* monoclinic GaAl<sub>5</sub>As<sub>2</sub>Sb<sub>4</sub> (space group C2, No. 5), neutral Sb monovacancy (VSb) (next to 3 Al and 1 Ga), supercell of 36 atoms: r2SCAN0 largest single-site spin moment (m<sub>max</sub>) 0.115 μB
* rhombohedral MnS (space group R-3m, No. 166): PBE+U largest single-site spin moment (m<sub>max</sub>) 4.408 μB [observed: MnS (α, Fm-3m): ordered moment 5 μB (for Mn, 4.2 K)]
* Fe2TeO6 (space group P42/mnm): HSEsol largest single-site spin moment (m<sub>max</sub>) 0.882 μB [observed: ordered moment 4.19 μB (powder, for Fe, 4.2 K, neutron diffraction)]
* trigonal Ca<sub>2</sub>AsCl (space group P3m1, No. 156), substitutional Cu on the Ca site (CuCa) (6-fold site), at a (0001) biaxial strain of +1.5% (ordered structure's axes), site fraction 1/18: DFT-PBE largest single-site spin moment (m<sub>max</sub>) 0.158 μB
* Ga<sub>2</sub>NiS<sub>4</sub>, sheet: DFT-PBE largest single-site spin moment (m<sub>max</sub>) 1.293 μB
* rhombohedral CrCdSe<sub>2</sub>(11-20) surface (space group R3m, No. 160), slab thickness = 4.2 Å: DFT-PBEsol largest single-site spin moment (m<sub>max</sub>) 3.562 μB
* hematite (Fe<sub>2</sub>O<sub>3</sub>): DFT-r2SCAN largest single-site spin moment (m<sub>max</sub>) 4.183 μB [observed: ordered moment 4.6 μB (for Fe)]
* KNbO3 (space group Pm), neutral O vacancy (6-fold site), 30-atom cell: DFT-PBE largest single-site spin moment (m<sub>max</sub>) 0.016 μB
* rhombohedral GaFeCl<sub>6</sub> (space group R3, No. 146), sheet, 2-layer: DFT (LDA) largest single-site spin moment (m<sub>max</sub>) 3.461 μB
* CrSiTe<sub>3</sub>, sheet: DFT-PBEsol largest single-site spin moment (m<sub>max</sub>) 3.001 μB
* Fe<sub>3</sub>InO<sub>4</sub>Cl<sub>4</sub>, sheet: DFT (LDA) (remark: not the ground state) largest single-site spin moment (m<sub>max</sub>) 3.696 μB
* orthorhombic Mn<sub>3</sub>MgF<sub>8</sub> (space group Immm, No. 71), neutral F monovacancy (VF) (site 3 of 3), supercell of 24 atoms: DFT-PBE largest single-site spin moment (m<sub>max</sub>) 4.618 μB
* monoclinic ordered Si<sub>2.5</sub>Ge<sub>0.5</sub>N<sub>4</sub> (space group Pm, No. 6), substitutional C on the N site (CN) (site 7 of 8), 1 out of 24: DFT-PBE (remark: doubtful) largest single-site spin moment (m<sub>max</sub>) 0.227 μB
* monoclinic NbNiO<sub>4</sub>(001) surface (space group P2/c, No. 13), slab thickness = 5.0 Å: DFT-r2SCAN largest single-site spin moment (m<sub>max</sub>) 0.813 μB
* trigonal ordered Cd<sub>0.5</sub>Zn<sub>0.5</sub>Te (space group P3m1, No. 156), substitutional Bi on the Cd site (BiCd), 1 out of 9: DFT-HSE06 largest single-site spin moment (m<sub>max</sub>) 0.037 μB
* rhombohedral MnO (space group R-3m, No. 166): DFT-r2SCAN largest single-site spin moment (m<sub>max</sub>) 4.429 μB [observed: ordered moment 4.7 μB (NaCl type, rhombohedrally distorted, for Mn)]